First-principles data

## ZrV4W [F-43m], at 6 GPa
OFR2 results
atomic volume: 15 Å^3/atom

## ZnGa2SiAs2P2 [Fmm2]
HSE06 results
atomic volume: 21 Å^3/atom

## Ca2LaTaO6 [R-3], +0.8% biaxial strain in the (0001) plane
r²SCAN+rVV10 results
atomic volume: 14 Å^3/atom

## α-Sn [Fd-3m], +1.6% uniaxial strain along [001]
TM results
atomic volume: 35 Å^3/atom
lab value: unstrained Sn (Fd-3m): volume 34.19 Å³/atom (diffraction)

## Mn2FeSi [F-43m]
HISS results
remark: not the ground state; doubtful: the cell isn't fully relaxed
atomic volume: 15 Å^3/atom

## Cs2ScInTe4 [C2]
LDA results
atomic volume: 39 Å^3/atom

## SrAg2PbCl6 [R-3]
r²SCAN+rVV10 results
atomic volume: 28 Å^3/atom

## Pb6Se3TeS2 [C2/m]
HSE06 results
atomic volume: 29 Å^3/atom

## MnFe2Al3 [P4/mmm], at 8 GPa
r2SCAN results
atomic volume: 12 Å^3/atom

## CsNbBr6 [R-3m]
PET-MAD-S 1.6 (machine-learned potential) results
atomic volume: 38 Å^3/atom

## Al6P5As [Pmm2]
PBEsol results
atomic volume: 21 Å^3/atom

## W5Mo [Cmmm]
N12 results
atomic volume: 16 Å^3/atom

## TaNb3AsBi3 [Pmm2]
HSE06 results
atomic volume: 21 Å^3/atom

## Ti2Au2Cu2InAl [P-4m2]
PBEsol results
atomic volume: 16 Å^3/atom

## LaNi3Cu2 [Cmmm]
r²SCAN+rVV10 results
atomic volume: 14 Å^3/atom

## Sn5Ge2Si3 [Imm2], -0.8% biaxial strain in the (100) plane
HSE06 results
atomic volume: 27 Å^3/atom